Calculated properties

At the PBEsol level, SrAl2TiO6 (P4/mmm, #123) shows a volume of 10 Å3/atom.
According to r2SCAN+D3(BJ), H12CuSnN2O6 (P-1) (+3% biaxial strain in the (100) plane, other dimensions held) (remark: doubtful) has a hole effective mass m_h* harmonically averaged over directions of 3.248 m_0.
At the PBE+D3(BJ) level, MoReP2Cl2 (Cm, #8) (biaxially strained by -3% in the (100) plane) shows a lattice constant a of 12.75 Å, a lattice parameter b of 3.056 Å, a unit-cell parameter c of 5.239 Å, a calculated density of 6.840 g/cm^3, a ⟨d_NN⟩ of 2.394 Å and a shortest Mo–neighbor distance in the first coordination shell of 2.397 Å.
At the LAK level, SnReS2Te2 (Pmn21) (remark: doubtful: it includes the strain energy of another functional's geometry) shows a formation energy per atom of -0.1 eV atom⁻¹.
According to r2SCAN, Ge5S4Se6 (P-3m1, #164) (biaxially strained by +2.4% in the (0001) plane) (remark: doubtful: so small a gap may close between the k-points) has a theoretical band-gap energy of 0.0 eV.
At the r2SCAN level, TaVMoC2 (R3m, #160) shows a formation energy per atom of -0.5 eV atom⁻¹.
At the SevenNet-0 (machine-learned potential) level, LiBiZr2O6 (R3, #146) shows an isotropic shear modulus μ (Hill approximation) of 43.52 GPa, a VRH Young's modulus of 111.9 GPa, an elastic constant C11 of 160.7 GPa, an elastic constant C12 of 64.54 GPa, an elastic constant C13 of 49.97 GPa and an elastic constant C33 of 138.0 GPa.
At the PBE+D3 level, CdAs2 (I4122) (+1% biaxial strain in the (001) plane) shows a theoretical band-gap energy of 0.3 eV. Experimentally, unstrained CdAs2 (I4122) has a band gap of 0.99 eV (300 K, optical absorption).